First-principles data

With GW (G0W0@PBE), we obtain for antifluorite Li2Se in Fm-3m (+0.5% biaxial strain in the (110) plane) a calculated smallest valence-to-conduction band gap at the same k-point of 4.902 eV. With PBE, we obtain for HfVN2 in Pmmn, No. 59 a calculated density of 10.47 g cm⁻³, a mean nearest-neighbor separation of 2.146 Å, a unit-cell edge length a of 2.993 Å, a unit-cell parameter b of 5.333 Å, a c-axis lattice parameter of 5.115 Å and a mean bond length between the V site and its 6 nearest neighbours of 2.124 Å. With SevenNet-0 (machine-learned potential), we obtain for Sn4S5Se3 in Cm, No. 8 a frequency of the lowest Γ-point optical mode (negative values denote imaginary frequencies) of 35.93 cm^-1. With optB88-vdW, we obtain for FeNiB in Fmmm, No. 69 (-3% biaxial strain parallel to (010), zero out-of-plane strain) a net spin moment of 0.50 μB/atom. Calculations on Y3ScAl2N6 in Pmmm, No. 47 with r2SCAN yield an average volume per atom of 12.4 Å3/atom. Calculations on Ga4N3P in Amm2, No. 38 with PBEsol yield a frequency of the lowest Γ-point optical mode (negative values denote imaginary frequencies) of 92.42 cm^-1. With PET-OMat-S (machine-learned potential), we obtain for TlAlSSe in R3m, No. 160 ((0001) biaxial strain, ε = +2.25%) (remark: without LO-TO splitting) a highest optical phonon frequency at Γ of 331 cm^-1. With PBE, we obtain for GeSiO4 in Cc, No. 9 ((001) biaxial strain, ε = -1.6%) a unit-cell edge length a of 5.050 Å, a unit-cell parameter b of 8.730 Å, a c-axis lattice parameter of 8.559 Å, a calculated density of 2.901 g cm⁻³, a mean nearest-neighbor separation of 1.650 Å and a shortest Si–neighbor distance in the first coordination shell of 1.622 Å. With PBE0@PBE, we obtain for YAlO3 in I4/mcm a calculated smallest valence-to-conduction band gap at the same k-point of 6.294 eV. With PBE, we obtain for MoWO6 in Amm2 (-0.8% biaxial strain in the (001) plane) (remark: doubtful: the result may have an error that comes from the set-up or the analysis) a conduction-band effective mass of 0.47 m0. Calculations on AuPd in P4/mmm, No. 123 (in the AuCu lattice) with EAM (force field) yield an elastic tensor component C44 of 106.6 GPa, an isotropic Poisson ratio (VRH) of 0.402, a polycrystalline longitudinal sound velocity of 4.573 km s⁻¹, a S-wave velocity of the polycrystalline material of 1.854 km s⁻¹ and a θD from the mean sound velocity of 256.8 K. With PBE, we obtain for Mg2GeSiO6 in R3, No. 146 a mh* (harmonic average over directions) of 2.272 m0. Calculations on Pb3HfZr2O9 in P3m1, No. 156 ((0001) biaxial strain, ε = +3%) with SevenNet-l3i5 (machine-learned potential) yield a strain energy of 19.73 meV per atom and an average in-plane normal stress (+ tensile, − compressive) of 6.852 GPa. Calculations on Ti2AlSe4 in Fd-3m, No. 227 (under 9 GPa) with PBE (remark: doubtful) yield a net spin moment of 0.09 μB/atom. Calculations on Li2CuClBr2 in P3m1, No. 156 with PBE yield an average volume per atom of 20.0 Å3/atom. With LAK, we obtain for BaSrNb2O6 in P4/mmm, No. 123 (remark: doubtful: it includes the strain energy of another functional's geometry) a ΔEf of -3.04 eV atom⁻¹. Calculations on Pt5Te4 in P21/c, No. 14 with PET-OMAD-S (machine-learned potential) yield an average volume per atom of 21.5 Å3/atom. With PBEsol, we obtain for Ba2NbSnO6 in P4/mmm, No. 123 ((001) biaxial strain, ε = -2.25%) (remark: doubtful) a c-axis lattice parameter of 8.403 Å, a shortest O–neighbor distance in the first coordination shell of 2.027 Å, a d_max from O to its first coordination shell of 2.166 Å and an ε⊥ (normal to the (001) plane) of 1.000 %. With PBE+D3(BJ), we obtain for hexagonal ZnIn2S4 in P63mc, No. 186 (-1% uniaxial strain parallel to [1-100]) (remark: without LO-TO splitting) a highest optical phonon frequency at Γ of 370 cm^-1. Calculations on NaCl-type SnSe with PBEsol yield an average volume per atom of 26.3 Å3/atom. When it is measured, the volume is 27.27 Å³/atom (diffraction). Calculations on L10 PdPt with WC yield a N(E) within ~0.2 eV of EF of 1.757 states/eV per atom and an average Fermi velocity of 3.478 10⁵ m/s. With PBE, we obtain for Hf2Zr2N3 in R3m, No. 160 ((0001) biaxial strain, ε = +0.8%) a calculated bandgap of 0.00 eV. Calculations on YScGaN3 in P3m1, No. 156 with SevenNet-l3i5 (machine-learned potential) (remark: without LO-TO splitting) yield a highest optical phonon frequency at Γ of 612 cm^-1. With PBE, we obtain for Sn5S2SeTe2 in I4mm, No. 107 (under 1.5 GPa) an average volume per atom of 28.6 Å3/atom.